WMo2S5Te (Cm, monoclinic) was studied in SCAN+rVV10, where its hole conductivity effective mass (directional harmonic mean) equals 0.898 m_0. Experiment gives MoTe2 (P63/mmc) a volume of 24.96 Å³/atom (diffraction). Within r2SCAN+rVV10, MoTe2 (molybdenum(IV) telluride) (P-6m2, hexagonal) is found to have a volume of 28.3 Å^3/atom. Within WC, Sr2AlAu (Amm2, orthorhombic) is found to have a volume of 30.4 Å^3/atom. Within GW (G0W0@r2SCAN), CdB2SiO6 (R-3, rhombohedral) (on the lattice of CdB2GeO6) is found to have a calculated minimum direct band gap of 6.397 eV. CsHgInI6 (P312) was studied in r2SCAN+D4, where its volume equals 48.6 Å^3/atom. SrRhF6 (R-3) was studied in HSE06 hybrid DFT (remark: doubtful: it relaxed to a cell whose proportions differ from the given one's by over 8%), where its calculated electronic band gap equals 2.30 eV. In the lab, unstrained CuTe (Pmmn) shows a volume of 21.37 Å³/atom (diffraction). vulcanite copper(II) telluride (Pmmn, orthorhombic) (+1.5% biaxial strain in the (001) plane) was studied in r2SCAN+D3(BJ), where its volume equals 22.8 Å^3/atom. Within PBEsol+SOC, MnPd3 (R-3m, rhombohedral) is found to have a magnetization M of 1.12 μB/atom. Within DFT (PBEsol), In4PBiSb2 (Amm2, orthorhombic) is found to have a volume of 32.9 Å^3/atom. Within PET-OMAD-S (machine-learned potential), MgRh5 (R32, rhombohedral) (at 6 GPa) is found to have a volume of 13.4 Å^3/atom. Cs3KRb2Au3Br3 (Cm, monoclinic) (on the lattice of Cs3KRb2Au3Cl3) was studied in HSE06 hybrid DFT, where its calculated electronic band gap equals 3.42 eV. W2RuIr (I4/mmm, tetragonal) was studied in DFT (PBEsol), where its elastic modulus C13 equals 261.7 GPa, its elastic modulus C33 equals 534.9 GPa, its elastic modulus C44 equals 209.8 GPa, its Drude plasma energy ħω_p averaged over directions equals 7.855 eV, its ħω_p,ab equals 8.337 eV and its ω_p ∥ c equals 6.788 eV.